{"compound": "RuAu₄", "space_group": "R-3m, no. 166", "method": "DFT-PBE", "lattice constant a [Å]": 2.873, "lattice constant c [Å]": 35.96, "density [g/cm³]": 17.23, "mean distance to the nearest neighbour [Å]": 2.839, "shortest distance from Au to its first shell of neighbours [Å]": 2.816, "longest distance from Au to its first shell of neighbours [Å]": 3.000}
{"compound": "InTlSe₂", "space_group": "I4/mcm, no. 140", "system": "(001)-plane biaxial strain: -0.75%", "method": "DFT (LDA)", "lattice constant a [Å]": 7.502, "lattice constant c [Å]": 6.959, "density [g/cm³]": 8.093, "mean distance to the nearest neighbour [Å]": 2.858, "shortest distance from In to its first shell of neighbours [Å]": 3.217, "longest distance from In to its first shell of neighbours [Å]": 3.751, "experiment": "unstrained InTlSe2 (I4/mcm): a = 8.075 Å; unstrained InTlSe2 (tetragonal, I4/mcm): density 7.18 g/cm³ (single crystal, 293 K)"}
{"compound": "Er2Cr15Ga2C3", "space_group": "R-3m", "method": "DFT-PBE", "lattice constant a [Å]": 8.683, "lattice constant c [Å]": 12.69}
{"compound": "1T-platinum diselenide", "space_group": "P-3m1, no. 164", "method": "PBE+D3(BJ)", "lattice constant a [Å]": 3.772, "lattice constant c [Å]": 4.806, "density [g/cm³]": 9.902, "mean distance to the nearest neighbour [Å]": 2.527, "shortest distance from Pt to its first shell of neighbours [Å]": 2.527, "longest distance from Pt to its first shell of neighbours [Å]": 2.527, "experiment": "a = 3.724, c = 5.062 Å (trigonal, C6), density 9.53 g/cm³"}
{"compound": "BiVS₄", "space_group": "P-6m2, no. 187", "system": "uniaxially strained by +2.4% along [11-20]", "method": "PBE+D3(BJ)", "lattice constant a [Å]": 3.425, "lattice constant c [Å]": 11.72, "density [g/cm³]": 5.346, "mean distance to the nearest neighbour [Å]": 2.563, "shortest distance from S to its first shell of neighbours [Å]": 2.415, "longest distance from S to its first shell of neighbours [Å]": 2.717}
{"compound": "GaAl3N4", "space_group": "P-43m", "method": "DFT (LDA)", "lattice constant a [Å]": 4.362, "density [g/cm³]": 4.135, "mean distance to the nearest neighbour [Å]": 1.883}
{"compound": "EuNd3Co3Ge8", "space_group": "Pmm2", "method": "PBE+U", "lattice constant a [Å]": 4.213, "lattice constant b [Å]": 4.291, "lattice constant c [Å]": 16.46}
{"compound": "hexagonal nickel antimonide", "system": "relaxed from P63/mmc", "method": "DFT-r2SCAN", "lattice constant a [Å]": 3.926, "lattice constant c [Å]": 5.130, "density [g/cm³]": 8.752, "mean distance to the nearest neighbour [Å]": 2.585, "shortest distance from Ni to another atom [Å]": 2.565, "experiment": "a = 3.94, c = 5.14 Å (NiAs type), density 8.74 g/cm³ (breithauptite, X-ray density)"}
{"compound": "PbAs₂S₄", "space_group": "Pnma, no. 62", "system": "under an applied pressure of 8 GPa", "method": "DFT-PBE", "lattice constant a [Å]": 8.569, "lattice constant b [Å]": 3.655, "lattice constant c [Å]": 17.57, "density [g/cm³]": 5.859, "mean distance to the nearest neighbour [Å]": 2.444, "shortest distance from S to its first shell of neighbours [Å]": 2.292, "experiment": "PbAs2S4 (Pnma): a = 7.89, b = 4.19, c = 19.62 Å (diffraction, on the paper's own axes); PbAs2S4 (sartorite, P21/c) at ambient pressure: density 5.1 g/cm³ (directly measured, natural mineral)"}
{"compound": "SrLaNiO4", "space_group": "Cmcm", "method": "PBE+U", "lattice constant a [Å]": 5.444, "lattice constant b [Å]": 12.52, "lattice constant c [Å]": 5.475}
{"compound": "Hg₄S₃Te", "space_group": "I-42m, no. 121", "system": "(001)-plane biaxial strain: -1.2%", "method": "DFT-PBEsol", "lattice constant a [Å]": 5.976, "lattice constant c [Å]": 24.55, "density [g/cm³]": 7.774, "mean distance to the nearest neighbour [Å]": 2.579, "shortest distance from Te to its first shell of neighbours [Å]": 2.753, "longest distance from Te to its first shell of neighbours [Å]": 2.786}
{"compound": "WReSe₄", "space_group": "P2₁/m, no. 11", "system": "under an applied pressure of 6 GPa", "method": "PBE+D3(BJ)", "lattice constant a [Å]": 5.813, "lattice constant b [Å]": 3.227, "lattice constant c [Å]": 11.94, "density [g/cm³]": 10.25, "mean distance to the nearest neighbour [Å]": 2.505, "shortest distance from W to its first shell of neighbours [Å]": 2.502}